First-principles data

According to r2SCAN meta-GGA, the (112̄6) facet of InPF₆ (space group R3̄m, #166) (remark: perhaps lowered by a distortion) has a surface formation energy of 0.09 J/m2. At the r2SCAN+rVV10, against HSE06's band edges level, Cr on Ti's site in Pb2Ti3O8 (space group C2/m) shows a donor ionization energy ΔED from the conduction band edge of 2.55 eV, an acceptor ionization energy of 1.00 eV and a distance of the deepest charge transition level from the closer band edge of 1.00 eV. According to r2SCAN+rVV10, LiSi₂As₃ (space group Cc, #9) has a formation energy per atom of -0.26 eV/atom. At the r2SCAN+rVV10 level, the (114) surface of HgBeTe2 (space group I-42d) shows a surface formation energy of 0.53 J/m2. At the DFT-LDA level, the (112) facet of Y₂Ir₂Al intermetallic (space group Immm, #71) shows a surface formation energy of 1.55 J/m2. At the r2SCAN meta-GGA level, the (210) surface of C15 ZrCo2 (space group Fd-3m) shows a surface formation energy of 2.38 J/m2. According to band alignment in G0W0 (on r2SCAN's bands), the (100) facet of CaSeO₃ (calcium selenite) (space group P2₁/c, #14) has a G0W0 ionization potential of the most stable surface of 7.75 eV and a G0W0 electron affinity of the most stable surface of 0.72 eV. At the r2SCAN meta-GGA level, β-ditantalum nitride shows an average volume per atom of 13.3 Å^3/atom. Experiment gives ThTi2O6 (C2/m) a volume of 12.86 Å³/atom (diffraction). According to HSE06 hybrid DFT, thorutite (thorium titanate) has an average volume per atom of 12.8 Å^3/atom. At the PET-MAD, by classical dynamics level, the scandium hafnium nitride ScHf₃N₄ (space group Pm3̄m, #221) (temperature: 1600) shows a linear thermal expansivity α averaged over 300–1600 K in MD with a foundation potential of 8.1 ppm/K. According to RPBE, the (010) facet of palladium boride Pd₃B (space group Pnma, #62) (remark: on (010), next to B and Pd) has a dissociation barrier of adsorbed O₂ (RPBE) of 0.03 eV and a final-state energy EFS for O₂ dissociation (adjacent fragments, RPBE) of -2.68 eV. According to r2SCAN meta-GGA, the copper gallium germanide Cu₁₅Ga₄Ge (space group P4/mmm, #123) has a total magnetic moment per atom of 0.00 μB per atom. At the the study of adsorption in HSE06 (starting from r2SCAN's structures) level, the (130) surface of AgCuS (space group Cmcm) shows a DFT-HSE06 adsorption energy of atomic hydrogen of 1.11 eV. At the r2SCAN meta-GGA level, TbAl₄ intermetallic (space group Imma, #74) shows a transport spin polarization (negative if minority spins dominate) of 0.00 %, a min. plasma freq. over all directions of 3.20 eV, a largest plasma energy ħω_p along any direction of 5.13 eV, a product of bulk resistivity and electron mean free path of 22.8 10⁻¹⁶ Ω m², a ρ0λ along the optimal transport axis of 15.0 10⁻¹⁶ Ω m² and a worst-axis ρλ product of 31.7 10⁻¹⁶ Ω m². At the the study of a defect in DD-RSH-CAM (on r2SCAN's structures) level, the point defect Mg_{Bi} in Bi₁₄O₂₄S (space group Cm, #8) shows a donor ionisation energy EC − ED calculated with DD-RSH-CAM of 3.27 eV, an acceptor charge transition level (CTL) of the defect above EV in DD-RSH-CAM of 1.40 eV and a distance of the deepest charge transition level from the closer band edge, calculated with DD-RSH-CAM of 1.40 eV. According to vdW-DF-cx, SbTe₂ (space group P3̄m1, #164) has a formation energy per atom of -0.04 eV/atom. At the r2SCAN meta-GGA level, AgNbO₃ (silver niobate) (space group R3c, #161) shows a self-trapping energy of the hole polaron of 0.57 eV and a single-particle level of the hole polaron measured from the VBM of 1.54 eV. At the r2SCAN+D4 level, the (131) facet of praseodymium phosphide Pr₃P₂ (space group C2/m, #12) shows a surface formation energy of 0.78 J/m2. At the RPBE against the same mixture relaxed again level, the hafnium tantalum nitride Hf₄TaN₄ (space group I4/m, #87) (compare: mixture) shows a RPBE reaction energy for formation from the competing phases of 56 meV atom⁻¹. According to r2SCAN+rVV10, melilite-type Al₂Sr₂SiO₇ has an average volume per atom of 13.3 Å^3/atom. At the r2SCAN, of the electrons alone, at long wavelengths level, the lanthanum indium oxide La₃InO₆ (space group Cmc2₁, #36) shows a refraction index of 2.051 and a birefringence Δn of 0.060. At the r2SCAN meta-GGA level, the hafnium niobium germanide HfNbGe (space group Pnma, #62) shows a density of 10.46 g/cc, an energy above the lowest-energy combination of other phases of -48 meV atom⁻¹, an atomization energy per atom of 6.25 eV/atom and a density of states at the Fermi level of 0.46 per eV per atom. According to r2SCAN meta-GGA, Th₃AsN₃ (space group R3m, #160) has a density of 9.85 g/cc, an energy above the lowest-energy combination of other phases of -6 meV atom⁻¹ and an atomization energy per atom of 6.83 eV/atom. According to r2SCAN meta-GGA, the (131) facet of titanium copper oxide Ti₃CuO (space group Cmcm, #63) has a surface formation energy of 2.08 J/m2.